Computed values

SrLa₂SnO₆ (R-3), under uniaxial strain of -3% in the [11-20] direction; PBEsol; E(ε) − E(0): 6.326 meV atom⁻¹; σ (uniaxial, tension positive): -4.228 GPa
Ba₂PdCuAl₆ (R-3m); PBEsol (remark: without LO-TO splitting); highest phonon wavenumber at q = 0 (without LO–TO splitting): 443 1/cm
LuF3 (Pm-3m), started as R-3c; r2SCAN+D3(BJ)-ATM; average high-frequency dielectric constant: 1.945; n∞ (orientational average): 1.395; signed birefringence (nε − nω): 0.000 [experimental value: LuF3 (Pnma): electronic permittivity = 2.529 (along a, 295 K, polarized infrared reflectance), refractive index = 1.525 (at 589 nm, only one index listed)]
In₆NP₄As (P3m1), at 2 GPa; HSE06; calculated minimum direct band gap: 0.164 eV
KO (P4₂/mnm); HSE06; theoretical density: 2.107 g/cm^3; mean nearest-neighbour (NN) spacing: 2.040 Å; lattice constant c: 4.932 Å; mean bond length between the K site and its 4 nearest neighbours: 2.615 Å [experimental value: KO (Cmce): density = 2.4 g/cm³]
Mn4HgSTe4 (R3m); HSE06 (remark: not the ground state); theoretical density: 5.117 g/cm^3; mean nearest-neighbour (NN) spacing: 2.683 Å; unit-cell parameter a: 4.457 Å; lattice constant c: 54.49 Å; mean bond length between the Mn site and its 4 nearest neighbours: 2.715 Å
Mg₂RhAl₃ (R-3m); r²SCAN; DOS near EF (about ±0.2 eV): 0.305 states/eV per atom; Drude plasma energy ħω_p averaged over directions: 5.044 eV; in-plane Drude plasma frequency: 5.033 eV; Drude plasma frequency for light polarized along c: 5.064 eV; direction-averaged ρλ: 15.12 10⁻¹⁶ Ω m²; ab-plane ρ × λ: 15.07 10⁻¹⁶ Ω m²
SnPbSeTe (Pmm2); r²SCAN; frequency of the lowest Γ-point optical mode (negative values denote imaginary frequencies): 39.32 1/cm
scheelite-type YVO₄, under uniaxial strain of +2% in the [001] direction; HSE06+BSE; electron–hole binding energy of the lowest direct excitonic state: 1.048 eV; excitation energy of the lowest-lying bright excitonic state: 3.759 eV; index of refraction n at a wavelength of 589 nm accounting for electron-hole attraction: 2.258 [experimental value: unstrained YVO4 (tetragonal, I41/amd): refractive index = 2.1 (single crystal, average index)]
ordered P₂Se₀.₇₅S₀.₂₅ (Cm); r2SCAN+D3(BJ); mh* (harmonic average over directions): 0.480 m₀; maximum zone-centre vibrational frequency of the computational cell: 470.7 1/cm; P₂Se–P₂S mixing energy (P21/m endmembers as reference): 0.007 meV atom⁻¹
BeCdGe₂P₄ (I-4); TM; mh* (harmonic average over directions): 0.254 m₀
InAsS3 (C2/m); HSE06+D3(BJ) (remark: without LO-TO splitting); highest phonon wavenumber at q = 0 (without LO–TO splitting): 369 1/cm